DFT results

Formula  Space group  Case  Theory  Remark  Result  lab value
Na3ScAs2  Cmmm  -  PET-MAD-S 1.6 (machine-learned potential)  doubtful: it relaxed to a cell whose proportions differ from the given one's by over 8%  wavenumber of the lowest-lying optical phonon at the Brillouin zone centre (negative if imaginary) 29.07 1/cm  -
hexagonal PdBi  P6₃/mmc  -  DFT (PBE)  -  calculated density 11.27 g/cc; average nearest-neighbor distance 2.877 Å; lattice constant a 4.309 Å; unit-cell edge length c 5.777 Å; mean distance between the palladium site and the 8 closest atoms 2.880 Å  density 11.88 g/cm³ (sobolevskite, X-ray density), a = 4.23, c = 5.69 Å (diffraction)
MgZnO2  P-6m2  -  HSE06@PBE  -  calculated lowest direct band-gap energy E_dir 3.848 eV  MgZnO2 (alloy, P63mc): band gap 4.5 eV (film)
orthorhombic MnCoPt₂  Pmmm  -1.2% [100] uniaxial strain  DFT (PBEsol)  -  cell volume per atom 13 Å³ per atom  -
orthorhombic TaW₂  Fmmm  +1.5% (001) biaxial strain  DFT (PBEsol)  without LO-TO splitting  highest phonon wavenumber at q = 0 (without LO–TO splitting) 196 1/cm  -
monoclinic ordered Ba₁.₅Sr₀.₅OI₂  Cm  -2.4% [010] uniaxial strain  HSE06@PBE  -  calculated lowest direct band-gap energy E_dir 4.462 eV  -
hexagonal ordered HgS₀.₅Se₀.₅  P6₃mc  -  Stillinger-Weber (force field)  -  Hill shear modulus 21.31 GPa; aggregate Young's modulus Y (VRH) 57.10 GPa; elastic stiffness constant C11 89.69 GPa; elastic stiffness constant C12 46.79 GPa; elastic stiffness constant C13 42.07 GPa; elastic stiffness constant C33 93.52 GPa  -
AgBP2S6  -  sheet  MACE-MPA-0 (machine-learned potential)  without LO-TO splitting  highest phonon wavenumber at q = 0 (without LO–TO splitting) 632 1/cm  -
rhombohedral ordered ZnSn₀.₅Ge₀.₅O₃  R3  +2.25% (0001) biaxial strain  HSE06@PBE  -  calculated lowest direct band-gap energy E_dir 3.457 eV  -
cubic Ca₃Pb  Pm3̄m  -2% (110) biaxial strain  WC  doubtful: the average over energy may be far from the value at the Fermi level itself, and can even change the other way  density of states within about 0.2 eV of the Fermi energy 0.595 states/eV per atom; average band velocity magnitude at EF 1.861 10⁵ m/s  -
rhombohedral TaNb₃CP₃  R3m  -  DFT-LDA  doubtful: it includes the strain energy of another functional's geometry  formation energy from the elements -0.6 eV/atom  -
ordered W₀.₅Mo₀.₅Se₂  -  atomically thin sheet  HSE06@PBE  -  ionisation energy 5.3 eV  -
rhombohedral AsSbSe₃  R3m  -  r2SCAN meta-GGA  -  electron band mass 0.18 m_e  -
B2 HfRu  -  -  DFT (PBE)  -  calculated density 13.56 g/cc; average nearest-neighbor distance 2.812 Å; lattice constant a 3.247 Å; mean distance between the hafnium site and the 8 closest atoms 2.812 Å  a = 3.225 Å (diffraction)
cristobalite-type boron arsenate  -  +0.75% (110) biaxial strain  DFT (PBE)  -  calculated band-gap energy 4.6 eV  -
monoclinic HgPSe₃  C2/m  -1% (001) biaxial strain  PBE+D3(BJ)  -  largest Se–ligand distance in the first coordination shell 2.208 Å; perpendicular strain ε⊥ along the (001) normal 0.631 %  -
rhombohedral TaGe₂Sb  R3m  +3% (0001) biaxial strain  DFT (PBE)  -  cell volume per atom 22 Å³ per atom  -
orthorhombic ordered Ge₀.₅Si₀.₅O₂  Pmn2₁  -  DFT (PBE)  -  hole effective mass (harmonic mean over directions) 1.328 m_e  -
tetragonal ordered MnSn₁.₅Ge₀.₅  I4₁/amd  -  DFT (PBE)  -  formation energy from the elements 0.3 eV/atom  -
ZnTe (zinc telluride)  -  at a pressure of 2 GPa  GW (G0W0@PBE)  -  calculated band-gap energy 2.0 eV  ZnTe (cubic, F-43m) at ambient pressure: band gap 2.25 eV (300 K)
MoSeTe  P-3m1  -  DFT (PBE)  doubtful: it includes the strain energy of another functional's geometry  formation energy from the elements -0.4 eV/atom  -
Cu2O  Pn-3m  +3% uniaxial strain along [111], other dimensions held  GW (G0W0@PBE)  -  calculated band-gap energy 1.1 eV  unstrained Cu2O (Pn-3m): band gap 2.17 eV (0 K, direct)
trigonal In₂Ga₃AlN₆  P3m1  +1.6% (112̄0) biaxial strain  GFN1-xTB (tight binding)  -  E_strain 3.848 meV per atom; average in-plane stress (tensile positive) 2.656 GPa  -
alpha-CdSO4  Pmn21  +1% biaxial strain in the (100) plane  HSE06@PBE  -  calculated lowest direct band-gap energy E_dir 5.053 eV  -
tetragonal Fe₂CoPd  P4/mmm  -  DFT-LDA  without LO-TO splitting  highest phonon wavenumber at q = 0 (without LO–TO splitting) 290 1/cm  -
monoclinic TiMo₃N₄  P2/m  -0.8% (001) biaxial strain  r2SCAN meta-GGA  -  lattice constant a 4.894 Å; b 2.834 Å; unit-cell edge length c 5.644 Å; calculated density 8.310 g/cc; average nearest-neighbor distance 2.144 Å; minimum distance from Mo to its nearest neighbors 2.147 Å  -
rhombohedral Y₃Pd₄  R3̄  at a pressure of 4 GPa  DFT (PBE)  -  density of states within about 0.4 eV of the Fermi energy 0.516 states/eV per atom  -
K4RuIrO6  C2  -  SevenNet-l3i5 (machine-learned potential)  -  wavenumber of the lowest-lying optical phonon at the Brillouin zone centre (negative if imaginary) 52.14 1/cm  -
rhombohedral K₃Co₂NiF₉  R3̄m  -  PBE+U  -  max. atomic spin moment ms 2.800 Bohr magnetons  -
rhombohedral ordered In₀.₆Al₀.₄As₀.₆Sb₀.₄  R3m  -  vdW-DF-cx  doubtful: it includes the strain energy of another functional's geometry  formation energy from the elements -0.2 eV/atom  -
tetragonal Sm₂AuAgSb₄  P4̄m2  -  vdW-DF-cx+U  not the ground state  density of states within about 0.2 eV of the Fermi energy 1.692 states/eV per atom; DOS spin polarization near EF 74.55 %; max. atomic spin moment ms 5.375 Bohr magnetons  -
corundum-type gallia  -  +0.75% [11̄00] uniaxial strain  r²SCAN+rVV10  -  calculated lowest direct band-gap energy E_dir 3.604 eV  unstrained Ga2O3 (α (corundum), R-3c): smallest direct gap 5.3 eV